First-principles data

* Ni3AgCu2In2 (Pmm2): revPBE cell volume per atom 15 Å^3/atom
* thortveitite (Sc2Si2O7) (C2/m): DFT-PBE cell volume per atom 12 Å^3/atom; vs experimental value: volume 11.47 Å³/atom (diffraction)
* cubic KTaO₃, +2% biaxial strain in the (001) plane: SevenNet-l3i5 (machine-learned potential) cell volume per atom 14 Å^3/atom; vs experimental value: unstrained KTaO3 (Pm-3m): volume 12.69 Å³/atom (298 K, diffraction)
* B2 TiRu (Pm-3m), at 1.5 GPa: DFT-PBEsol cell volume per atom 14 Å^3/atom; vs experimental value: TiRu (Pm-3m) at ambient pressure: volume 14.42 Å³/atom (diffraction)
* Pd2BiSn (P-6m2): vdW-DF-cx cell volume per atom 21 Å^3/atom
* PtAuCu2Zn4 (Pmmm): DFT-PBEsol cell volume per atom 14 Å^3/atom
* SnSiO₄ (I4₁/a, tetragonal): revTPSS cell volume per atom 10 Å^3/atom
* Ba4SbNbS8 (C2/m): DFT-r2SCAN cell volume per atom 28 Å^3/atom
* CrScF₅ (Immm, orthorhombic): DFT-PBEsol cell volume per atom 14 Å^3/atom
* InGa3O6 (R3), +2% biaxial strain in the (0001) plane: DFT-PBEsol cell volume per atom 11 Å^3/atom
* Ta6WGe7 (C2/m): DFT (LDA) cell volume per atom 17 Å^3/atom
* K₂CuBiCl₆ (Fm-3m, cubic): DFT-PBEsol cell volume per atom 27 Å^3/atom